First-principles data

Within HSE, AuNbS3 (space group P21/m, No. 11) is found to have a calculated least direct gap of 0.71 eV, a calculated band gap with spin-orbit coupling of 0.52 eV and a calculated least direct gap with spin-orbit coupling of 0.70 eV. Within r2SCAN+U, Cu2Ti3W(PO4)6 (space group P1, No. 1) is found to have a calculated least direct gap of 1.12 eV and a calculated band gap with spin-orbit coupling of 1.09 eV. Within HSE, NbSeBr3 (space group P2/c) is found to have a calculated least direct gap of 1.82 eV and a calculated band gap with spin-orbit coupling of 1.69 eV. Cs3Hg2MnCl9 (space group R-3m, No. 166) was studied in HSE, where its calculated least direct gap equals 2.31 eV and its calculated band gap with spin-orbit coupling equals 2.22 eV. Within HSE, CeTh3S8 (space group I4/mmm) is found to have a calculated least direct gap of 1.78 eV, a calculated band gap with spin-orbit coupling of 1.70 eV and a calculated least direct gap with spin-orbit coupling of 1.72 eV. ordered K0.625Na0.375Br (space group R-3m, No. 166) was studied in r2SCAN+rVV10, where its calculated least direct gap equals 4.92 eV. Cs3LaF6 (space group C2/m, No. 12) was studied in HSE, where its calculated least direct gap equals 7.70 eV and its calculated band gap with spin-orbit coupling equals 7.61 eV. Within HSE, C10S2Cl6 (space group Pc, No. 7) is found to have a calculated least direct gap of 2.73 eV and a calculated band gap with spin-orbit coupling of 2.73 eV. Na2AgPmBr6 (space group R3, No. 146) was studied in r2SCAN+rVV10 (remark: 4f levels left out), where its calculated least direct gap equals 3.70 eV. Within HSE, Rb2CaThS4 (space group P2/m, No. 10) is found to have a calculated least direct gap of 3.27 eV, a calculated band gap with spin-orbit coupling of 3.18 eV and a calculated least direct gap with spin-orbit coupling of 3.25 eV. LiCa2CuH6 (space group Fm-3m) was studied in HSE, where its calculated least direct gap equals 1.01 eV and its calculated band gap with spin-orbit coupling equals 1.01 eV. Within r2SCAN+rVV10, C12H28N4O2P2 (space group P-1, No. 2) is found to have a calculated least direct gap of 3.04 eV. Within HSE, K2MgBe2Se4 (space group C2/m, No. 12) is found to have a calculated least direct gap of 3.62 eV and a calculated band gap with spin-orbit coupling of 3.61 eV. K2Pd(NO3)4 (space group P21/c, No. 14) was studied in HSE, where its calculated least direct gap equals 4.06 eV and its calculated band gap with spin-orbit coupling equals 4.04 eV. Mg2Al2Se5 (space group P-3m1, No. 164) was studied in GW (G0W0@r2SCAN), where its calculated least direct gap equals 2.89 eV, its quasiparticle weight at valence top equals 0.79, its quasiparticle weight at conduction bottom equals 0.81, its calculated band gap with spin-orbit coupling equals 2.76 eV and its calculated least direct gap with spin-orbit coupling equals 2.76 eV. MgNi4O5(O2)2 (space group P2/c, No. 13) was studied in HSE, where its calculated least direct gap equals 1.77 eV. CsAc(SeO4)2 (space group P-3, No. 147) was studied in HSE, where its calculated least direct gap equals 5.99 eV, its calculated band gap with spin-orbit coupling equals 5.93 eV and its calculated least direct gap with spin-orbit coupling equals 5.93 eV. Ni2PdF8 (space group C2/m, No. 12) was studied in HSE, where its calculated least direct gap equals 3.17 eV. Ge3TeSe2 (space group P21/m) was studied in HSE, where its calculated least direct gap equals 0.99 eV, its calculated band gap with spin-orbit coupling equals 0.42 eV and its calculated least direct gap with spin-orbit coupling equals 0.95 eV. Within r2SCAN+U, MnSO3 (space group P21/c, No. 14) is found to have a calculated least direct gap of 4.54 eV. AgCrZrS4 (space group Cm, No. 8) was studied in HSE, where its calculated least direct gap equals 1.61 eV. KMoSbO6 (space group Ima2) was studied in HSE, where its calculated least direct gap equals 3.94 eV, its calculated band gap with spin-orbit coupling equals 3.90 eV and its calculated least direct gap with spin-orbit coupling equals 3.92 eV. In experiments on CuIn5Se8 (P-42m), the band gap is 1.32 eV (film). Within r2SCAN+rVV10, CuIn5Se8 (space group P-42m, No. 111) is found to have a calculated least direct gap of 0.48 eV. BaSr2IrO5 (space group Immm, No. 71) was studied in HSE, where its calculated least direct gap equals 1.35 eV. Within HSE, Rb3Bi(AsO4)2 (space group P-3m1, No. 164) is found to have a calculated least direct gap of 4.54 eV, a calculated band gap with spin-orbit coupling of 3.50 eV and a calculated least direct gap with spin-orbit coupling of 4.03 eV. HgTeF6 (space group P-31c, No. 163) was studied in HSE, where its calculated least direct gap equals 3.13 eV, its calculated band gap with spin-orbit coupling equals 2.84 eV and its calculated least direct gap with spin-orbit coupling equals 3.08 eV. Mg5TiO4(BO3)2 (space group Pmc21, No. 26) was studied in HSE, where its calculated least direct gap equals 2.19 eV and its calculated band gap with spin-orbit coupling equals 2.08 eV. Within HSE, Ca2Ti2O5Br2 (space group I4/mmm, No. 139) is found to have a calculated least direct gap of 3.75 eV and a calculated band gap with spin-orbit coupling of 3.70 eV. Experimentally, C16H8I2N2O2 (P21/c) has an optical gap of 1.68 eV (film, 20 nm, UV-vis absorption). Within HSE, C16H8I2N2O2 (space group P21/c, No. 14) is found to have a calculated least direct gap of 1.68 eV, a calculated band gap with spin-orbit coupling of 1.53 eV and a calculated least direct gap with spin-orbit coupling of 1.68 eV. Within HSE, NH4VP2O7 (space group P21/c, No. 14) is found to have a calculated least direct gap of 3.22 eV. Pb2OsF8 (space group P-1, No. 2) was studied in HSE, where its calculated least direct gap equals 2.43 eV. C40H28MnN2O6 (space group P-1, No. 2) was studied in HSE, where its calculated least direct gap equals 2.11 eV.